PBEsol gives Ni2HfSrSb2 [No. 160] (under uniaxial strain of +1% in the [1-100] direction) a volume of 21.5 Å³ per atom. PBEsol gives cadmium sulfide [No. 216] (in the unit cell of CdSe) (remark: without LO-TO splitting) a highest zone-center phonon of 180 cm⁻¹. Measurements on CdS (F-43m) find a highest zone-centre phonon of 246 cm⁻¹ (film, 4.1 nm, 100 K, in situ resonant Raman). r2SCAN+D3(BJ) predicts that S [P3221] (-0.75% biaxial strain in the (0001) plane) has a calculated smallest direct gap of 2.357 eV. PET-OMat-S (machine-learned potential) predicts that Li2BaSe2 [No. 139] has a lowest optical phonon at the zone centre (negative if imaginary) of 61.29 cm⁻¹. MACE-MPA-0 (machine-learned potential) predicts that Ti2ZrNbO8 [No. 119] has an elastic constant C11 of 337.6 GPa, an elastic constant C12 of 114.3 GPa, an elastic constant C13 of 140.9 GPa, an elastic constant C33 of 324.5 GPa and an elastic constant C44 of -18.69 GPa. PBEsol predicts that a two-dimensional (2D) nanosheet of niobium dioxide (uniaxially strained by +0.8% along a shortest lattice vector) (remark: doubtful: the cells may differ in a second way, such as a distortion that only some of them made, so their differences needn't come from the stated change) has a density of states within about 0.2 eV of the Fermi level of 0.678 states/eV per atom, an energy relative to the unstrained cell of -0.709 meV/atom and a uniaxial stress, positive in tension of 0.715 N/m. RPBE+D3(BJ) gives a two-dimensional (2D) nanosheet of MgSn3O4 (under an in-plane biaxial strain of +1.5%) a calculated band gap of 2.60 eV. PET-OMat-S (machine-learned potential) predicts that Al2Cu3Pt3 [No. 166] has a volume of 13.9 Å³ per atom. LDA gives a two-dimensional (2D) nanosheet of GeSSe (in the unit cell of SnSSe) (remark: doubtful) an electron affinity of 6.45 eV. r2SCAN+rVV10 predicts that Ni2In-type dicobalt germanide (under an applied pressure of 4.5 GPa) has a density of states within about 0.2 eV of the Fermi level of 0.870 states/eV per atom. MACE-MPA-0 (machine-learned potential) predicts that NbInBa4O8 [No. 12] has a volume of 17.3 Å³ per atom. SevenNet-0+D3(BJ) (machine-learned potential) gives Ta2LiNaO6 [No. 25] a shear modulus (Hill average) of 74.63 GPa, a Young's modulus (Hill average) of 194.9 GPa, a Poisson's ratio (Hill average) of 0.306, a longitudinal speed of sound in a polycrystal of 6.410 km/s, a transverse speed of sound in a polycrystal of 3.391 km/s and an elastic Debye temperature of 486.5 K. MACE-MPA-0+D3(BJ) (machine-learned potential) gives Al2GaB2As5 [No. 44] (-3% strain along [100], no Poisson relaxation) an energy relative to the unstrained cell of 7.510 meV/atom and a uniaxial stress, positive in tension of -4.291 GPa. PBE+D3(BJ) predicts that t-selenium (biaxially strained by +1.6% in the (0001) plane) (remark: doubtful) has a static dielectric constant of 22.3. Experiment gives unstrained Se (trigonal, P3121) a static permittivity of 8.5. PBEsol predicts that MoW2O9 [No. 65] (biaxially strained by +3.6% in the (001) plane) has a mean in-plane stress, positive in tension of 14.34 GPa. rVV10 gives WMoTe4 [No. 187] (remark: without LO-TO splitting) a highest zone-center phonon of 271 cm⁻¹. PBEsol predicts that SnPb3Te4 [No. 65] has a bulk modulus of 45 GPa. r2SCAN predicts that Sc2HgNaTe4 [No. 123] has a lowest optical phonon at the zone centre (negative if imaginary) of 13.17 cm⁻¹. SevenNet-l3i5 (machine-learned potential) gives RuRhAl2 [Pm] a bulk modulus of 197 GPa. PBE gives MgCdSSe [No. 25] a volume of 26.3 Å³ per atom. LDA predicts that ZnCdTe2 [No. 115] has a volume of 30.3 Å³ per atom. PBE predicts that InFe4Pr7Ge12 [No. 83] has a lattice constant a of 10.70 Å and a lattice constant c of 4.372 Å. SevenNet-0 (machine-learned potential) gives Cd2CaPbO4 [No. 123] a formation energy of -1.29 eV per atom. Stillinger-Weber (force field) gives HgZn2SeTe2 [No. 156] a lowest optical phonon at the zone centre (negative if imaginary) of 41.13 cm⁻¹.